{"formula": "NaZnP", "sg": "No. 129", "case": "uniaxial strain ε = +1.5% along [001]", "xc": "PBE+D3", "energy relative to the unstrained cell [meV/atom]": 0.747, "uniaxial stress, positive in tension [GPa]": 1.065}
{"formula": "cubic perovskite lead metastannate", "sg": "No. 221", "xc": "HSEsol", "calculated band gap [eV]": 2.48, "lab value": "PbSnO3 (Fd-3m): band gap 2.8 eV (powder, UV-vis diffuse reflectance)"}
{"formula": "La3Ir8Ag", "sg": "No. 160", "xc": "PET-MAD-S 1.6 (machine-learned potential)", "lowest optical phonon at the zone centre (negative if imaginary) [cm⁻¹]": 43.72}
{"formula": "CrB-type CaSi", "sg": "Cmcm", "xc": "r2SCAN meta-GGA", "density of states within about 0.2 eV of the Fermi level [states/eV per atom]": 0.381, "mean Fermi velocity [10⁵ m/s]": 4.044}
{"formula": "Te2MoO9", "sg": "P4/mmm", "xc": "DFT (PBE)", "volume [Å³/atom]": 13.9}
{"formula": "barium zirconium oxide", "sg": "No. 140", "xc": "DFT (PBE)", "volume [Å³/atom]": 15.1, "lab value": "BaZrO3 (Pm-3m): volume 14.73 Å³/atom (diffraction)"}
{"formula": "W2S3Te", "sg": "No. 156", "xc": "DFT-LDA", "volume [Å³/atom]": 18.7}
{"formula": "boron nitride", "case": "sheet", "xc": "PBEsol0", "calculated band gap [eV]": 6.43}